HSE12+SOC gives ZnHgPb2O6 [R3, no. 146] a calculated direct band gap of 0.913 eV.
MS-B86bl predicts that Ti3FeAl4 [P4/mmm, no. 123] has a density of states N(E) averaged over approximately EF ± 0.2 eV of 0.792 states/eV per atom.
HSE06 hybrid DFT predicts that Rb2H2Se [C2/c, no. 15] has a calculated energy band gap of 4.07 eV.
DFT (PBEsol) gives HfGaAl [P4/nmm, no. 129] a density of states N(E) averaged over approximately EF ± 0.2 eV of 0.382 states/eV per atom, a shear modulus (VRH average) of 53.54 GPa, an E_VRH of 139.7 GPa, an elastic constant C11 of 191.7 GPa, an elastic constant C12 of 118.0 GPa and an elastic constant C13 of 51.92 GPa.
r2SCAN meta-GGA predicts that Ga3Al3P4Sb2 [Pmm2, no. 25] has a heat of formation of -0.46 eV per atom.
As measured, WSe2 (P63/mmc) has a highest zone-centre phonon of 310 cm⁻¹ (resonant Raman scattering). rev-vdW-DF2 gives 2H-WSe2 [P63/mmc] (remark: without LO-TO splitting) a highest-frequency Γ mode without LO–TO splitting of 300 cm-1.
PET-OMat-S (machine-learned potential) gives Pt2CuZn [Cmmm, no. 65] a heat of formation of -0.37 eV per atom.
HLE16 predicts that BiTeF [P3m1, no. 156] (+1.6% uniaxial strain along [11-20]) has a calculated energy band gap of 1.59 eV.
PET-OMat-S (machine-learned potential) gives Ca2Ni3 [P-3m1] a heat of formation of -0.12 eV per atom.
DFT (PBEsol) predicts that YLu5WO12 [P1, no. 1] has a V/N of 12.7 Å³/atom.
In experiments on unstrained AgGaO2 (3-layer polytype, R-3m), the highest zone-centre phonon is 674 cm⁻¹ (powder, Raman). HSE06 hybrid DFT predicts that α-silver gallium oxide (+2% uniaxial strain along [11-20]) (remark: without LO-TO splitting) has a highest-frequency Γ mode without LO–TO splitting of 671 cm-1.
DFT (PBEsol) gives GaBiSSe3 [P1, no. 1] a lowest ω_opt(Γ) (< 0 if imaginary) of 59.52 cm-1.